intermetallic Y4Zr in I4/m was studied in HISS, where its calculated band gap equals 0.0 eV. Within LAK, the yttrium gold arsenide YAu2As2 in P-3m1 is found to have a calculated band gap of 0.0 eV. Within TM, orthorhombic Ag3Sn (uniaxial strain ∥ [010]: +0.75%) is found to have a volume per atom of 18 A^3/atom. Experiment gives unstrained Ag3Sn (Pmmn) a volume of 18.49 Å³/atom (diffraction). Mo6B3C in Amm2 was studied in HSE12, where its DOS near EF (about ±0.2 eV) equals 0.353 states/eV per atom. SbCu in P63/mmc was studied in DFT-PBEsol, where its room-temperature resistivity equals 11 μΩ·cm. Within DFT-r2SCAN, CdSiN2 in I-42d (at 4 GPa) is found to have a cell parameter a of 4.786 angstrom, a lattice parameter c of 8.090 angstrom, a ρ_calc of 6.039 g cm⁻³, a mean nearest-neighbor separation of 1.870 angstrom, a min. N–1NN distance of 1.737 angstrom and a distance from nitrogen to the furthest atom in its first coordination sphere of 1.737 angstrom. Within DFT-HSE06, TaCo2Ga in Fm-3m (-2.4% biaxial strain in the (001) plane) is found to have a magnetic moment per atom of 0.5 μB per atom. TiNb in Fd-3m was studied in AM05, where its min. optical phonon freq. at Γ (imag. as negative) equals 116.6 cm⁻¹. intermetallic Ni7Ag in Fm-3m was studied in DFT-HSE06, where its spin polarization P close to the Fermi level equals 21.24 % and its largest on-site spin moment equals 1.202 μB. Within DFT-PBEsol, the palladium silicide Pd3Si in Pm-3m is found to have an E_form of -0.5 eV atom⁻¹. As measured, Pd3Si (Pnma) has a formation enthalpy of -253 kJ/mol (298 K). Within MS-B86bl, intermetallic V3PdCu in I4mm is found to have a volume per atom of 13 A^3/atom. Within DFT-PBEsol, the magnesium silver indium selenide Mg2AgInSe4 in Cm is found to have an E_form of -0.8 eV atom⁻¹. Within TPSS, ordered Cd0.2Zn0.8S in R3m (remark: doubtful: it includes the strain energy of another functional's geometry) is found to have an E_form of -0.7 eV atom⁻¹. Within DFT-r2SCAN, intermetallic Pt3Ag5 in R-3m is found to have a volume per atom of 16 A^3/atom. SiP in P-3m1 (-1% biaxial strain in the (0001) plane) was studied in r2SCAN50, where its calculated minimum direct band gap equals 5.060 eV. As measured, unstrained SiP (Cmc21) has a band gap of 1.71 eV. Within mTASK, Rb2AuCl in R3m is found to have a calculated band gap of 5.2 eV.